DFT results

GGA-PBE gives TaTiC2 in P4/mmm a volume of 11 Å³/atom.
GGA-PBEsol predicts that YCrGe3 in P63/mmc has a volume of 17 Å³/atom.
GGA-PBEsol predicts that ZrTi3N4 in R-3m ((0001)-plane biaxial strain: +0.8%) has a volume of 10 Å³/atom.
GGA-PBEsol predicts that Nb2CAs MAX phase ((0001)-plane biaxial strain: -1.5%) has a volume of 14 Å³/atom.
GGA-PBE gives C40 VSi2 in P6422 a volume of 13 Å³/atom. Experiment gives VSi2 (P6422) a volume of 12.82 Å³/atom (diffraction).
MACE-MPA-0 (machine-learned potential) predicts that Ti2WNiSi4 in Pm (-3% biaxial strain in the (100) plane) has a volume of 13 Å³/atom.
GGA-PBE gives Hf2TaNbC4 in Cmmm a volume of 12 Å³/atom.
optB88-vdW predicts that PtSSe in C2/m ((010)-plane biaxial strain: +3%) has a volume of 22 Å³/atom.
rev-vdW-DF2 gives BaAuInAs2 in P3m1 (uniaxial strain ∥ [0001]: +3%) a volume of 29 Å³/atom.
LDA predicts that BaSrTi2O6 in Fm-3m (+2.4% biaxial strain in the (110) plane) has a volume of 12 Å³/atom.
GGA-PBEsol predicts that Mg2SnTe3 in Immm has a volume of 28 Å³/atom.
MACE-MPA-0 (machine-learned potential) gives Ir3Rh in C2/m a volume of 14 Å³/atom.
CHGNet 0.3.0 (machine-learned potential) gives cubic BaZrO3 a volume of 15 Å³/atom. As measured, it has a volume of 14.73 Å³/atom (diffraction).
PET-OMat-S (machine-learned potential) gives Sc3SnB in Pm-3m (at 6 GPa) a volume of 19 Å³/atom. Experimentally, Sc3SnB (Pm-3m) at ambient pressure has a volume of 19.10 Å³/atom (diffraction).
MACE-MPA-0 (machine-learned potential) predicts that Sc3InGa2N6 in Cm has a volume of 11 Å³/atom.
MACE-MPA-0 (machine-learned potential) predicts that rock-salt PdH has a volume of 9 Å³/atom. Experiment gives it a volume of 8.52 Å³/atom (diffraction).